Q: What does scalar-relativistic Hartree-Fock give for an isolated neutral V–W atom pair (lowest state found, impact parameter b = 0, vs. Ecm) (remark: not checked against measurements)?
A: The minimum approach distance at an energy of 300 eV is 0.840 Å, the minimum approach distance at an energy of 1000 eV is 0.627 Å and the minimum approach distance at an energy of 3000 eV is 0.450 Å.

Task: estimate the RPBE//rev-vdW-DF2 result for the (001) surface of IrSi (space group Pnma) (outer planes as cut: Si/Ir/Ir/Si at depths of 0.0/0.9/1.4/2.3 Å, axes: 5.6 × 3.3 × 6.3 Å) (remark: not checked against measurements).
Answer: electron work function 4.65 eV
Experimentally, IrSi (Pnma) has a work function of 5.08 eV (photoemission in UHV).